Formula, Space group, System, Theory, Result, measured
cassiterite (SnO2), -, "(001) face, 4.9 Å slab", HSE06, computed energy band gap 1.83 eV, bulk SnO2 (P42/mnm): band gap = 3.5 eV (approximate)
LuScSiGeO7, #1, -, MACE-MPA-0 (machine-learned potential), transverse acoustic velocity vT in polycrystalline form 3.411 km s⁻¹; Debye temperature from elastic wave velocities 486.9 K, -
CuGaSeTe, #9, -, MACE-MPA-0 (machine-learned potential), ΔHf -0.39 eV per atom, -
LiAgCl2, #123, "(110) face, 8.0 Å slab", PBEsol, surface energy 0.16 J/m2, -
Ge2SSe, #11, "2D sheet, 1-layer slab", PW91, electron affinity χ 3.36 eV, -
Hg2ZnTeS2, #44, -, r2SCAN+D3(BJ)-ATM, computed energy band gap 0.21 eV, -
Rb4PdPtC4, C2/m, -, PET-MAD-S 1.6+D3(BJ) (machine-learned potential), ΔHf -0.11 eV per atom, -
Sb2S3, #166, "2D sheet, 1-layer slab", HSE06@PBE, computed energy band gap 1.19 eV, "bulk Sb2S3 (orthorhombic layered stibnite, Pnma): band gap = 1.73 eV (single crystal, UV-visible absorption)"
BaCo2As2, I4/mmm, -, SevenNet-0 (machine-learned potential), V/N 20.0 Å³ per atom, -
TaTi2NbO8, #47, -, r2SCAN, total magnetic moment per atom 0.14 μ_B/atom, -
KBiPb, #74, -, vdW-DF-cx, V/N 35.6 Å³ per atom, -
CsKAgSbCl6, F-43m, -, PET-OMat-S (machine-learned potential), max. Γ phonon freq. (computed cell) 261.0 cm-1, -
In2CO, #156, -, PBE, bulk elastic modulus 96 GPa, -
NaCl-type HoS, -, -, r2SCAN, density of electronic states g(E) within roughly 0.2 eV on either side of the Fermi level 1.609 states/eV per atom; ⟨vF⟩ 1.816 10⁵ m/s; degree of spin polarisation around EF -82.31 %; maximum local spin moment 3.611 μB, -
zinc-blende GaAs, F-43m, "(110) surface, 10.1 Å film", RPBE, ionisation energy 4.83 eV, "ionisation energy = 5.5 eV (zinc blende, single crystal, (110) face, cleaved in UHV)"
Zr3TeS5, -, sheet, PBE, ionisation energy 5.82 eV, -
Ga5As2Sb3, -, "(100) thin film, roughly 8 Å in thickness, a {110} face of the cubic parent, outermost arsenic substituted with phosphorus", LDA, computed energy band gap 0.76 eV, -
Rb2MnHgF6, #225, -, PET-OMat-S (machine-learned potential), V/N 17.8 Å³ per atom, -
HfMoP, #189, -, PBEsol, V/N 15.3 Å³ per atom, -
Pt2GeSi, -, "(100) thin film, approximately 7 Å thick, indexed in the ordered unit cell, with Sn on the outermost Ge sites", PBE, density of electronic states g(E) within roughly 0.2 eV on either side of the Fermi level 0.385 states/eV per atom, -
WMoTe4, #51, "2D sheet, 1-layer slab", HSE06@PBE, ionisation energy 4.87 eV, -
InAl5PAs5, #8, "neutral indium on the aluminum site (site 3 of 5), supercell of 36 atoms", HSE06@PBE, computed largest energy gap near the Fermi level 1.914 eV; computed energy gap between occupied and unoccupied states 1.914 eV, -
ZnSiN2, #160, -, LDA, computed largest energy gap near the Fermi level 0.962 eV; computed energy gap between occupied and unoccupied states 0.962 eV, -
Pd2PtCo3O6, -, "(100) thin film, approximately 13 Å thick, indexed in the ordered unit cell, with Se on the outermost O sites", LDA, density of electronic states g(E) within roughly 0.2 eV on either side of the Fermi level 0.407 states/eV per atom, -